Computed values

PET-OMat-S (machine-learned potential) predicts that Ga6N5As (Cm) has an atomic volume of 13 A^3/atom.
GGA-PBE gives TiO2 (Pnma) (+2.25% shear strain between [100] and [010]) an average electron effective mass of 2.03 m_0. In the lab, unstrained TiO2 (anatase, I41/amd) shows an electron mass of 1 m_e (smallest effective mass, slightly oxygen-deficient).
PW91 predicts that KLiTe2 (P63/mmc) (at 1.5 GPa) has an atomic volume of 33 A^3/atom.
GGA-PBE predicts that MoMn2P12 (molybdenum manganese phosphide) (C2/c) has an a-axis lattice constant of 15.99 Å, a unit-cell edge length b of 5.734 Å, a c of 10.58 Å and an angle between the a and c axes of the conventional cell of 115.9 deg.
revPBE gives the Al-Ni-Cu compound AlNi2Cu2 (R-3m) an atomic volume of 12 A^3/atom.
GGA-PBEsol predicts that BaCuF4 (Cmc21) (-2% uniaxial strain along [100]) (remark: doubtful) has an average Poisson strain of 0.862 %.
r2SCAN+rVV10 gives Mn2STe (Pm) (uniaxially strained by -0.75% along [100]) an average electron effective mass of 1.19 m_0.
MACE-MPA-0 (machine-learned potential) gives Mg2GeO2S2 (Cm) a heat of formation of -1.6 eV/atom.
GGA-PBE gives ZrW5N6 (zirconium tungsten nitride) (P-31m) (uniaxially strained by -1% along [1-100]) an a-axis lattice constant of 4.967 Å, a c of 5.831 Å, a theoretical density of 14.48 g/cc, a mean nearest-neighbour distance of 2.192 Å, a minimum first-shell distance around W of 2.175 Å and a maximum distance from W to its first-shell neighbors of 2.227 Å.
r²SCAN predicts that GaBN2 (P3m1) has an atomic volume of 9 A^3/atom.
Tersoff (force field) predicts that Ge2Si (P3m1) (+1.5% axial strain along [11-20] at fixed cross-section) has an elastic strain energy of 2.489 meV atom⁻¹ and an applied uniaxial stress (σ > 0 for tension) of 2.426 GPa.
SevenNet-0 (machine-learned potential) predicts that Ga2AlP3 (gallium aluminum phosphide) (Cc) has a heat of formation of -0.5 eV/atom.
GGA-PBEsol predicts that the Co-Ag-Sn compound Co3Ag3Sn2 (Pmm2) has a heat of formation of 0.2 eV/atom.
WC gives CdZnAl4O8 (cadmium zinc aluminum oxide) (F-43m) (external pressure of 20 GPa) a directional harmonic mean hole mass ⟨1/mh*⟩⁻¹ of 0.927 m_0.
PET-OMAD-S+D3(BJ) (machine-learned potential) predicts that In4TeSeS2 (P3m1) has an elastic stiffness coefficient c44 of 13.04 GPa.
r2SCAN+D3(BJ) predicts that SrCa2F6 (strontium calcium fluoride) (I4/mmm) (ε_biax = +2% in the (001) plane) (remark: without LO-TO splitting) has a maximum zone-center phonon frequency (no LO-TO splitting) of 404 cm⁻¹.
LAK predicts that Na2MgSe2 (sodium magnesium selenide) (Ibam) (uniaxially strained by -2.4% along [001]) has a calculated minimum direct band gap of 3.226 eV.
PET-OMAD-S (machine-learned potential) predicts that RbCdSb (rubidium cadmium antimonide) (P4/nmm) has a heat of formation of -0.4 eV/atom.
GGA-PBE predicts that HfTa4NbC6 (P3m1) (+2.4% uniaxial strain along [11-20]) has a density of states within about 0.4 eV of the Fermi energy of 0.306 states/eV per atom.
rigid-ion Morse (force field) predicts that MgZn3O4 (P3m1) (-1.2% biaxial strain in the (0001) plane) has an elastic strain energy of 1.874 meV atom⁻¹ and a mean in-plane stress σ∥ (positive = tensile) of -2.208 GPa.
optB88-vdW gives HfZrCN (P3m1) (uniaxially strained by +2.4% along [1-100]) a calculated energy gap of 0.0 eV.
rev-vdW-DF2 gives Ge2V2Te5 (P-3m1) a theoretical density of 6.340 g/cc, a mean nearest-neighbour distance of 2.822 Å, an a-axis lattice constant of 4.036 Å, a c of 16.44 Å and a mean distance between the vanadium site and the 6 closest atoms of 2.796 Å.
GW (G0W0@PBE) gives cubic perovskite BaTiO3 (-3% (111) biaxial strain, out-of-plane dimension fixed) a calculated minimum direct band gap of 3.120 eV. As measured, unstrained BaTiO3 (Pm-3m) has a band gap of 3.41 eV (thermal gap from high-temperature equilibrium conductivity (above 600 C), conductivity minimum vs PO2).
GGA-PBEsol predicts that rutile WO2 has an atomic volume of 11 A^3/atom. In the lab, WO2 (P21/c) shows a volume of 11.09 Å³/atom (diffraction).
PET-OMat-S (machine-learned potential) gives rock-salt ZrN (uniaxially strained by +1% along [111]) an elastic strain energy of 0.988 meV atom⁻¹ and an applied uniaxial stress (σ > 0 for tension) of 2.609 GPa.
PET-OMat-S (machine-learned potential) predicts that Fe3Co5B4 (Amm2) has a heat of formation of -0.3 eV/atom.
PBE+D3(BJ) gives HfS2 (hafnium sulfide) (P-3m1) (in the unit cell of HfSe2) a softest optical mode frequency at q = 0 (negative if unstable) of 137.5 cm⁻¹.
GGA-PBEsol gives tetragonal La2CoO4 (I4/mmm) (spins ferromagnetic) (remark: doubtful) a spin polarisation near the Fermi level of -54.92 %.
RPBE gives SiO2 (C2/c) a calculated energy gap of 5.7 eV. Experiment gives SiO2 (amorphous) a band gap of 8.9 eV (approximate).
GGA-PBEsol predicts that GeSiSb2O (Cc) (+2% uniaxial strain along [001]) has an atomic volume of 24 A^3/atom.
GGA-PBE gives Bi3V3N8 (bismuth vanadium nitride) (Pm) (uniaxially strained by +1.2% along [100]) a maximum distance from Bi to its first-shell neighbors of 2.340 Å and an average Poisson strain of -0.197 %.
MACE-MPA-0 (machine-learned potential) gives the Ni-Cu-Sn compound Ni3Cu3Sn2 (Pm) (external pressure of 10 GPa) an atomic volume of 13 A^3/atom.